DFT results

[PBE] Sr2ZrTiO6 (I4/m), (100) surface, 8.5 Å film: ionisation energy = 5.95 eV
[PBEsol] LaCuSb2 (P4/nmm): volume per atom = 24.0 Å³/atom
[r²SCAN] orthorhombic GeSe: theoretical lowest direct band-gap energy E_dir = 1.095 eV; vs experiment: smallest direct gap 1.15 eV (single crystal, room-temperature absorption)
[PBE] NbW(001) slab (P2_1/m), slab thickness = 10.6 Å: near-Fermi-level density of states (DOS, window half-width ≈ 0.2 eV) = 0.918 states/eV per atom
[PBEsol] Hg3ZnTe4 (P-43m), Bi substituting for Te, 1 in 16: theoretical occupied-unoccupied gap = 0.000 eV
[PBEsol] gray tin (Sn), (110) surface plane, 4.6 Å layer with hydrogen surface passivation: ionisation energy = 4.89 eV
[PBEsol] ordered Ge0.25Si0.75 (C2) (remark: doubtful): near-Fermi-level density of states (DOS, window half-width ≈ 0.2 eV) = 0.116 states/eV per atom
[optB88-vdW] ZrVN2 (P-3m1), Ta atom occupying a Zr lattice site, -4.5% biaxial strain in the (0001) plane (indexed on the ordered cell), 1 in 9: near-Fermi-level density of states (DOS, window half-width ≈ 0.4 eV) = 0.536 states/eV per atom
[HSE06] greenockite (CdS), (11-20) surface plane, slab thickness = 10.3 Å: conduction band minimum below the vacuum level = 3.93 eV; vs experiment: CdS (P63mc): electron affinity 4.5 eV (n-type)
[PET-MAD-S 1.6 (machine-learned potential)] NaNO2 (Imm2), (110) surface, 8.9 Å film: surface energy per unit area = 0.17 J/m²
[PBE] TaSiC2 (P3m1): a-axis lattice constant = 3.216 Å, c-axis length = 16.59 Å
[PBEsol] NaFeAs(100) slab (P4/nmm), slab thickness = 7.9 Å (remark: doubtful): near-Fermi-level density of states (DOS, window half-width ≈ 0.2 eV) = 1.272 states/eV per atom
[PET-OMAD-S (machine-learned potential)] ordered K0.4Na0.6Cl(100) slab (I4/mmm), slab thickness = 4.2 Å: surface energy per unit area = 0.23 J/m²
[revPBE+D3(BJ)] In2GaAl2P5 (R3m), (11-20) surface, 6.0 Å film: conduction band minimum below the vacuum level = 4.84 eV
[HSE06@PBE] Ga2SeS (C2/m): theoretical lowest direct band-gap energy E_dir = 1.958 eV
[PBE+D3] Mg2Zn3O5 (R3m), neutral Mg interstitial, 30-atom cell, from the pure elements (remark: doubtful: it includes the strain energy of another functional's geometry): ΔEf = 0.49 eV
[PBEsol] MgGaN(100) slab (P4/nmm), slab thickness = 6.3 Å: work function φ = 3.71 eV
[HSE06] ordered Hf0.5Ti0.5O2(010) slab (P2_12_12), slab thickness = 10.1 Å: theoretical lowest direct band-gap energy E_dir = 4.418 eV
[r²SCAN] MnHg2S3 (I-4m2), Bi atom occupying a Hg lattice site, substituted fraction x = 1/8 (remark: doubtful): net spin magnetisation per cell = 0.033 μ_B, maximum site-projected spin moment = 3.995 μ_B
[PBE] Ga2S2Te (I4_1md), neutral Li interstitial, relative to the pure elements, supercell of 30 atoms: ΔEf = -0.35 eV
[r²SCAN] ordered Sn0.2Ge0.2Si0.6 (R3m), neutral vacant Ge site (site 1 of 2), relative to the pure elements, supercell of 30 atoms (remark: doubtful: it includes the strain energy of another functional's geometry): ΔEf = 3.96 eV
[PBEsol] Cu2AlSn (P-6m2), neutral vacant Al site, 32-atom supercell: average nearest-neighbor outward relaxation at the defect site = 0.062 Å, displacement d_max of the most displaced host atom = 0.126 Å
[B3LYP] ScGaAlN3 (P3m1), Si atom occupying a Ga lattice site (site 2 of 2), substituted fraction x = 1/6: theoretical largest spacing between adjacent energy levels near the Fermi level = 3.516 eV, theoretical occupied-unoccupied gap = 0.000 eV
[LDA] ordered Sn0.25Si0.25Ge0.5 (R3m), neutral F interstitial, 32-atom supercell: near-Fermi-level density of states (DOS, window half-width ≈ 0.4 eV) = 0.101 states/eV per atom
[RPBE] HfSiC2(11-20) slab (R3m), slab thickness = 5.0 Å: conduction band minimum below the vacuum level = 3.47 eV
[PBEsol] Ti2HfCN2(001) slab (Immm), slab thickness = 13.9 Å (remark: doubtful: it includes the strain energy of another functional's geometry): surface energy per unit area = 2.88 J/m²
[PBE+rVV10L] kappa-phase Hf9W4S, neutral interstitial S, relative to the pure elements, supercell of 28 atoms (remark: doubtful: it includes the strain energy of another functional's geometry): ΔEf = -2.40 eV
[r2SCAN+D4] Li3AsO4 (Pmn2_1), neutral vacant O site (site 3 of 3), 32-atom supercell: theoretical largest spacing between adjacent energy levels near the Fermi level = 4.178 eV, theoretical occupied-unoccupied gap = 4.178 eV
[PBE] Mn2GaSi(100) slab (Pmn2_1), slab thickness = 7.7 Å: average nearest-neighbor distance = 2.437 Å, film thickness measured between the outermost atomic centers = 6.464 Å, shortest interatomic contact = 2.410 Å
[PET-OMat-S (machine-learned potential)] PbMgSeTe (R3m), Ga substituting for Pb, 1 in 7: substitution energy = 0.67 eV
[PBE] cubic Laves phase CaPt2, neutral vacant Pt site, in the calcium-rich limit, using a cell of 24 atoms: ΔEf = 0.79 eV
[PBEsol] SnCdSeTe(11-20) slab (R3m), slab thickness = 4.3 Å: conduction band minimum below the vacuum level = 3.68 eV